First-principles data

Crystal & Space group & System & expt. & Theory & Remark & Result \\
\hline
SrTl & Pm-3m & +2.4% biaxial strain in the (001) plane & - & PBE & - & density of states within about 0.2 eV of the Fermi level 0.579 states/eV per atom; mean Fermi velocity 7.661 10⁵ m/s; mean in-plane stress, positive in tension 1.132 GPa \\
trigonal NiCoSe$_2$ & P$\bar{3}$m1, No. 164 & ε$_{biax}$ = +2% in the (0001) plane, all other strains zero & - & PBE & - & density of states within about 0.2 eV of the Fermi level 0.967 states/eV per atom; mean Fermi velocity 2.943 10⁵ m/s; energy relative to the unstrained cell 10.06 meV/atom; mean in-plane stress, positive in tension 5.012 GPa \\
Mo3CrN4 & P-3m1 & +1.6% uniaxial strain along [1-100] & - & PBEsol & - & density of states within about 0.2 eV of the Fermi level 0.571 states/eV per atom; energy relative to the unstrained cell 3.779 meV/atom; uniaxial stress, positive in tension 7.920 GPa \\
monoclinic ordered CoGe$_{0.5}$Si$_{0.5}$ & P2$_1$/m, No. 11 & - & - & PBEsol & - & density of states within about 0.2 eV of the Fermi level 0.619 states/eV per atom; spin polarisation near the Fermi level -14.61 %; largest spin moment on one atom 0.272 μB \\
tetragonal TaAs$_2$ & I4/mmm, No. 139 & - & - & WC & - & density of states within about 0.2 eV of the Fermi level 0.441 states/eV per atom; mean Fermi velocity 9.014 10⁵ m/s \\
trigonal SnWS$_3$Se & P3m1, No. 156 & - & - & PBE+D3(BJ) & - & density of states within about 0.2 eV of the Fermi level 0.279 states/eV per atom; shear modulus (Hill average) 21.72 GPa; Young's modulus (Hill average) 56.67 GPa; elastic constant C11 140.0 GPa; elastic constant C12 37.54 GPa; elastic constant C13 24.27 GPa \\
CaZn5 & P6/mmm & - & - & PBE & - & density of states within about 0.2 eV of the Fermi level 0.334 states/eV per atom \\
orthorhombic ordered Sn$_{0.5}$Ge$_{0.5}$ & F222, No. 22 & - & - & PBEsol & - & density of states within about 0.2 eV of the Fermi level 0.444 states/eV per atom \\
monoclinic PdPtTe$_4$ & P2/m, No. 10 & ε$_{biax}$ = +2% in the (001) plane, all other strains zero & - & PBEsol & - & density of states within about 0.2 eV of the Fermi level 0.445 states/eV per atom; energy relative to the unstrained cell 8.739 meV/atom; mean in-plane stress, positive in tension 2.745 GPa \\
Sb2CuSn & Fm-3m & - & - & PBEsol & doubtful & density of states within about 0.2 eV of the Fermi level 0.458 states/eV per atom \\
monoclinic CuCoZr$_2$ & Pm, No. 6 & +0.75% [001] uniaxial strain & - & r²SCAN & - & density of states within about 0.2 eV of the Fermi level 0.787 states/eV per atom; mean Fermi velocity 2.506 10⁵ m/s \\
L12 PtFe$_3$ & - & -1% [001] uniaxial strain & unstrained PtFe3 (Pm-3m): ordered moment 2.7 μB (for Fe) & PBE & - & density of states within about 0.2 eV of the Fermi level 1.128 states/eV per atom; spin polarisation near the Fermi level -38.18 %; largest spin moment on one atom 2.599 μB \\